Calculated properties

MgPb (Pmma) (+2% uniaxial strain along [010], other dimensions held) was studied in DFT-PBE (remark: doubtful: the cell may not be fully relaxed), where its density of states within about 0.2 eV of the Fermi level equals 0.433 states/eV per atom, its mean Fermi velocity equals 11.28 10⁵ m/s, its energy relative to the unstrained cell equals 3.283 meV/atom and its uniaxial stress, positive in tension equals 0.831 GPa. Within DFT-PBEsol, Hf2Nb (P-3m1, trigonal) (remark: doubtful: it includes the strain energy of another functional's geometry) is found to have an energy of formation of 0.17 eV/atom. As measured, Lu2Si2O7 (C2/m) has a refractive index of 1.74 (Ce-doped). Lu2Si2O7 (lutetium disilicate) (P2_1/m, monoclinic) was studied in DFT-PBEsol, where its lowest optical phonon at the zone centre (negative if imaginary) equals 81.89 cm⁻¹, its mean electronic relative permittivity equals 3.409 and its long-wavelength refractive index (mean over directions) equals 1.846. Within SCAN, AgRu3Si2 (P6/mmm, hexagonal) (remark: doubtful: it includes the strain energy of another functional's geometry) is found to have an energy of formation of 0.11 eV/atom. O (oxygen) (P3_221, trigonal) was studied in PET-MAD-S 1.6+D3(BJ) (machine-learned potential), where its volume equals 11.3 Å³/atom. HfTaNb4N6 (Pm, monoclinic) (uniaxially strained by -3.6% along [010]) was studied in DFT (r2SCAN), where its lattice constant a equals 2.886 Å, its lattice constant b equals 5.603 Å, its lattice constant c equals 7.989 Å, its density equals 10.65 g/cm³, its mean distance to the nearest neighbour equals 2.191 Å and its shortest distance from Nb to its first shell of neighbours equals 2.173 Å. SbBP2 (P3m1, trigonal) was studied in PBE+D3(BJ), where its calculated band gap equals 0.00 eV. ordered Sc0.5Al0.5N (R-3m, rhombohedral) was studied in DFT-PBE, where its energy of formation equals -1.49 eV/atom. Within DFT-PBEsol, BaPbTi2O6 (Amm2, orthorhombic) is found to have a mean electron mass of 0.75 m_e. Within DFT-PBE, ordered Hf0.4Zr0.6O2 (R-3m, rhombohedral) (at 7.5 gigapascals) is found to have a mean electron mass of 0.99 m_e. Within DFT (r2SCAN), ordered Zr0.75Ti0.25O2 (P4/mmm, tetragonal) is found to have an energy of formation of -3.50 eV/atom. Measurements on WSSe (P3m1) find an optical gap of 1.9 eV (film, 1 layer, 0 K, photoluminescence). 2H-WSSe (+3.6% [0001]/[11-20] shear strain) was studied in DFT (r2SCAN), where its calculated band gap equals 0.92 eV. Within DFT-PBE, NbP (niobium monophosphide) (I4_1md, tetragonal) (+1.5% equibiaxial strain in (100), other strain components zero) is found to have a lowest optical phonon at the zone centre (negative if imaginary) of 172.6 cm⁻¹. ordered W0.25Mo0.75N (Cmce, orthorhombic) was studied in DFT (r2SCAN) (remark: doubtful: the cells may differ in a second way, such as a distortion that only some of them made, so their differences needn't come from the stated change), where its density of states within about 0.4 eV of the Fermi level equals 0.457 states/eV per atom. TlScTe2 (P4/mmm, tetragonal) (constrained to the TlGaTe2 lattice) was studied in DFT-PBE (remark: doubtful), where its density of states within about 0.2 eV of the Fermi level equals 0.776 states/eV per atom and its mean Fermi velocity equals 4.025 10⁵ m/s. CsKSnCl6 (F-43m, cubic) (uniaxially strained by -2.4% along [001]) was studied in rev-vdW-DF2, where its mean electron mass equals 0.46 m_e. TaNbSe5 (I4mm, tetragonal) (at 8 gigapascals) was studied in DFT (r2SCAN), where its density of states within about 0.2 eV of the Fermi level equals 0.735 states/eV per atom. In experiments on Fe0.5Cu0.5 (alloy, Fm-3m), the ordered moment is 2.35 μB (for Fe, low-temperature saturation magnetization). Within DFT-PBEsol, FeCu (P4/mmm, tetragonal) is found to have a density of states within about 0.2 eV of the Fermi level of 0.650 states/eV per atom, a spin polarisation near the Fermi level of -30.44 % and a largest spin moment on one atom of 2.396 μB. HfTa2MoC4 (R3m) (+1.5% uniaxial strain along [1-100]) was studied in MACE-MPA-0 (machine-learned potential), where its volume equals 11.3 Å³/atom. Measurements on unstrained Mo2N (tetragonal, I41/amd) find a = 4.2, c = 8.01 Å. Measurements on unstrained Mo2N (β, tetragonal, I41/amd) find a density of 9.3 g/cm³. Within DFT-PBEsol, Mo2N (I41/amd) (-1.5% biaxial strain in the (001) plane) is found to have a lattice constant a of 4.153 Å, a lattice constant c of 8.079 Å, a density of 9.817 g/cm³, a mean distance to the nearest neighbour of 2.078 Å, a shortest distance from N to its first shell of neighbours of 2.078 Å and a longest distance from N to its first shell of neighbours of 2.090 Å. Within DFT (LDA), ordered Ga0.5Al0.5Sb (R3m, rhombohedral) (+2% equibiaxial strain in (0001), other strain components zero) (remark: without LO-TO splitting) is found to have a top optical phonon of 314 cm-1. ordered Hg0.5Zn0.5Se0.5Te0.5 (R3m, rhombohedral) (ε_biax = -2% in the (10-10) plane) was studied in DFT-PBEsol, where its energy relative to the unstrained cell equals 5.838 meV/atom and its mean in-plane stress, positive in tension equals -1.646 GPa. Zr4Cr3N7 (C2/m, monoclinic) was studied in r2SCAN+rVV10, where its density of states within about 0.4 eV of the Fermi level equals 0.299 states/eV per atom, its spin polarisation near the Fermi level equals 16.56 % and its largest spin moment on one atom equals 3.048 μB. PdPtSbBi (P3m1) (+3.6% shear strain between [11-20] and [0001]) was studied in MACE-MPA-0 (machine-learned potential), where its energy relative to the unstrained cell equals 2.268 meV/atom and its shear stress equals 0.900 GPa.